VAsTe$_{4}$ (space group C2/m) was studied in HSE06, where its computed band gap equals 0.00 eV.
Within HSE06, K3VO3Se (space group R3c) is found to have a computed band gap of 4.25 eV.
Within HSE06, Rb$_{2}$NaYbF$_{6}$ (space group R$\bar{3}$) is found to have a computed band gap of 6.79 eV.
Within HSE06, LiPuAg$_{2}$Sb$_{2}$ (space group P$\bar{3}$m1) is found to have a computed band gap of 0.00 eV.
diindium trisulfide (space group R$\bar{3}$) was studied in HSE06, where its computed band gap equals 1.41 eV. Experimentally, In2S3 (β, I41/amd) has a band gap of 2.0 eV.
Within HSE06, CuMn$_{7}$(PO$_{4}$)$_{12}$ (space group P1) is found to have a computed band gap of 0.27 eV.
CaPd$_{3}$O$_{4}$ (space group Pm$\bar{3}$n) was studied in HSE06, where its computed band gap equals 0.34 eV. In the lab, it shows a band gap of 0.25 eV (cubic NaPt3O4-type, ceramic, transport measurements).
Within r2SCAN, Mg$_{2}$Rh$_{2}$PdZn$_{5}$ (space group P4/mbm) is found to have a computed band gap of 0.00 eV.
Within HSE06, tennantite (Cu$_{12}$As$_{4}$S$_{13}$) is found to have a computed band gap of 0.00 eV. In experiments on Cu12As4S13 (I-43m), the band gap is 1.75 eV (nanostructure).
BaPdSn$_{6}$ (space group P4/mmm) was studied in r2SCAN, where its computed band gap equals 0.00 eV.
Within HSE06, Cu$_{2}$WO$_{5}$ (space group C2/m) is found to have a computed band gap of 3.31 eV.
GaRh$_{5}$S$_{8}$ (space group F$\bar{4}$3m) was studied in r2SCAN, where its computed band gap equals 0.00 eV.
Cs2HgI2F2 (space group I4/mmm) was studied in HSE06, where its computed band gap equals 3.13 eV.
the lithium scandium uranium sulfide Li₃Sc₂US₆ (space group C2/m, No. 12) was studied in HSE06, where its computed band gap equals 0.61 eV.
plutonium(III) fluoride (space group P6$_{3}$/mmc) was studied in HSE06, where its computed band gap equals 3.74 eV.
Within r2SCAN, Sr$_{2}$MgRuO$_{6}$ (space group R$\bar{3}$) is found to have a computed band gap of 0.00 eV.
Within HSE06, magnesium metaphosphate (space group C2/c) is found to have a computed band gap of 7.89 eV.
Within HSE06, Na$_{2}$CaRuO$_{4}$ (space group Imma) is found to have a computed band gap of 2.41 eV.
Within HSE06, CsRb$_{2}$ZnCl$_{5}$ (space group I4/mcm) is found to have a computed band gap of 5.74 eV.
Within HSE06, TiIrZnAl (space group F$\bar{4}$3m) is found to have a computed band gap of 0.71 eV.
C$_{24}$H$_{42}$As$_{2}$Br$_{2}$Pd (space group P$\bar{1}$) was studied in HSE06, where its computed band gap equals 3.26 eV.
Within HSE06, Tl$_{3}$F$_{4}$ (space group R$\bar{3}$m) is found to have a computed band gap of 3.80 eV.
K$_{2}$TlCdBr$_{6}$ (space group P2$_{1}$/c) was studied in r2SCAN+rVV10, where its computed band gap equals 0.00 eV.
Within r2SCAN+U, CeY2PuO8 (space group Pmmm) is found to have a computed band gap of 0.56 eV.
Within HSE06, Sr$_{2}$CoSi$_{2}$O$_{7}$ (space group P$\bar{4}$2$_{1}$m) is found to have a computed band gap of 4.52 eV.
Within HSE06, Na$_{10}$O$_{3}$Cl$_{4}$ (space group I4/mmm) is found to have a computed band gap of 3.57 eV.
Within r2SCAN+U, Mn$_{3}$Fe$_{2}$Nb(PO$_{4}$)$_{6}$ (space group P1) is found to have a computed band gap of 0.79 eV.
CsYScI$_{6}$ (space group C2) was studied in HSE06, where its computed band gap equals 1.58 eV.
Within HSE06, CaMnF$_{5}$ (space group C2/c) is found to have a computed band gap of 3.86 eV.
wurtzite zinc monosulfide was studied in GW (G₀W₀@r2SCAN), where its computed band gap equals 3.77 eV. In experiments on it, the band gap is 3.91 eV (2H, 2 K, gap at Gamma).
Within r2SCAN, Na$_{4}$Cu$_{2}$S$_{3}$ (space group I4$_{1}$/a) is found to have a computed band gap of 2.50 eV.
Sc5GaS4 (space group I4/m) was studied in HSE06, where its computed band gap equals 0.00 eV.